Simulation summary

We ran HSE06 with spin–orbit coupling on lead monosulfide (space group Cmcm) and found that its Seebeck coefficient at zero doping and 600 K with 1/τ(E) ∝ DOS(E) is -7 μV/K.
We ran r²SCAN with spin–orbit coupling on Ni2Pt (space group Pnma) and found that its μ_orb of Pt (spins ∥ a) is 0.112 μ_B and its platinum orbital moment m_orb for S ∥ c is 0.104 μ_B.
We ran HSE on interstitial As in CuAu-ordered Ga2AsP (space group P-4m2) and found that its E(+/0) - E_VBM is 0.87 eV and its donor ionization energy (+/0) is 1.02 eV.
We ran r²SCAN on the 193Ir Mössbauer parameters of Sr2CaIrO6 (space group I4/m) and found that its quadrupole splitting ΔEQ of Ir is 0.54 mm/s, its Vzz(Ir) is 3.50 ×10²¹ V/m² and its EFG asymmetry parameter η at the Ir site is 0.00.
When Pd2Si(10-10) [P-62m] grown on SrSi6N8(100) [Imm2] is calculated with r²SCAN+rVV10, the shortest distance across the interface is 1.72 Å and the interface dipole (ID) is -0.29 eV.
We ran r²SCAN with HSE06 band edges on V_{O} in Zr3O3N2 (space group Cm) (2a site, fractional coordinates 0.9, 0, 0.55, growth limit where the defect forms most readily) (remark: further charges may be stable) and found that its formation energy at the VBM for charge state +1 is -0.55 eV.
When Ce2O2BrCl (space group P4mm) is calculated with HSE, the computed Eg^dir is 3.29 eV.
We ran G0W0@PBE on shcherbinaite (divanadium pentoxide) (at the r2SCAN+rVV10 geometry) and found that its computed bandgap energy is 3.16 eV. Measurements on V2O5 (Pmmn) find an optical gap of 2.38 eV (orthorhombic layered (Pmmn), optical reflectance).
We ran HSE on interstitial S in Cd5TeS4 (space group I-4m2) (remark: further charges may be stable) and found that its E(2+/0) - E_VBM is 0.29 eV and its E_CBM - E(2+/0) is 1.09 eV.
When ScMnRuAl (space group F-43m) is calculated with r²SCAN with spin–orbit coupling, the magnetic anisotropy energy density is 0.045 MJ/m³ and the magneto-crystalline anisotropy energy E_MCA is 0.017 meV per magnetic atom.
We ran HSE on N on O's site in amorphous Al3O3N (mean over sites) (remark: this method missed its lab check in oxides; a learned potential made the glass; only 1 of 6 sites gave a value) and found that its Et − EV, vertical transition 0 → +1 is -0.33 eV and its vertical charge transition level below the CBM, charge 0 to +1 is 5.09 eV.
When the 197Au Mössbauer parameters of PdAu2Zn3 (space group P4/mmm) is calculated with r²SCAN, the quadrupole splitting ΔEQ of Au is 0.20 mm/s, the Vzz(Au) is 1.86 ×10²¹ V/m² and the EFG asymmetry parameter η at the Au site is 0.00.
When Mg2FePt9 (space group P4/mmm) is calculated with r²SCAN with spin–orbit coupling, the magnetic anisotropy energy density is -0.11 MJ/m³ and the magneto-crystalline anisotropy energy E_MCA is -0.12 meV per magnetic atom.
We ran r²SCAN+rVV10 on rock salt-type KCl(110) covered by Sb(0001) and found that its interfacial separation is 3.22 Å.
When electrons in Bi3InSe6 (space group R3m) is calculated with HSE06 with spin–orbit coupling, the (PF/τ)_max (900 K, abs(S) ≥ 100 μV/K) is 6.8 ×10¹⁰ W/(m K² s).
We ran r²SCAN on the 193Ir Mössbauer spectrum of Mg8Ir2Pt (space group Immm) and found that its quadrupole splitting ΔEQ of Ir is 0.52 mm/s, its Vzz(Ir) is 3.23 ×10²¹ V/m² and its EFG asymmetry parameter η at the Ir site is 0.49.
We ran r²SCAN+rVV10 with HSE06 band edges on a BAs(110) [F-43m]/Cu3TaSe4(110) [P-43m] junction and found that its valence-band edge of the film above that of the substrate is 0.64 eV and its conduction-band edge of the film above that of the substrate is 0.00 eV.
We ran r²SCAN on the 193Ir Mössbauer parameters of Mg4IrAg (space group C2/m) and found that its quadrupole splitting ΔEQ of Ir is 1.83 mm/s, its Vzz(Ir) is 11.0 ×10²¹ V/m² and its EFG asymmetry parameter η at the Ir site is 0.69.
We ran r²SCAN on Pd6AuZn (space group C2/m) and found that its Vzz(Au) is -1.54 ×10²¹ V/m², its EFG asymmetry parameter η at the Au site is 0.61, its magnitude of the Au quadrupole coupling constant is 20.4 MHz and its highest-frequency Au NQR line is 10.8 MHz.
When Ag2CdSiTe2Se2 (space group Fmm2) is calculated with r²SCAN+rVV10, the root-mean-square displacement of silicon atoms along a at 298 K is 0.114 Å, the root mean square displacement (RMSD) of Si along the crystallographic b axis at 298 K is 0.114 Å, the rms vibrational amplitude of silicon in the c direction at 298 K is 0.114 Å, the root-mean-square displacement of tellurium atoms along a at 298 K is 0.183 Å, the root mean square displacement (RMSD) of Te along the crystallographic b axis at 298 K is 0.124 Å and the rms vibrational amplitude of tellurium in the c direction at 298 K is 0.136 Å.
When Y2CoFeO6 (space group C2/m) is calculated with r²SCAN+U shifted to the HSE06 gap, the static refractive index n(0) is 2.28, the optical dielectric constant is 5.22, the optical constant n at 589 nm is 2.39, the static electronic birefringence is 0.049, the optical anisotropy Δn (589 nm) is 0.055 and the Abbe coefficient is 15.
When SiO2(110) [I-42d] grown on Ta2O5(111) [C2/c] is calculated with r²SCAN+rVV10, the ideal work of separation is 1.04 J/m² and the interface dipole (ID) is 0.46 eV.
When gamma-copper monobromide (at the r²SCAN equilibrium geometry) is calculated with r²SCAN with independent particles and G0W0's gap, at long wavelengths, the refractive index (RI) is 2.08 and the optical birefringence is 0.000. Experiment gives it a refractive index of 2.12 (printed as n_e).
We ran r²SCAN with spin–orbit coupling on MnInAlTe4 (space group I-4) and found that its orbital moment of Mn with magnetisation in the [−0.98 1 0.74] direction is 0.024 μ_B and its orbital moment of Mn with magnetisation in the [1 −0.94 0.70] direction is 0.024 μ_B.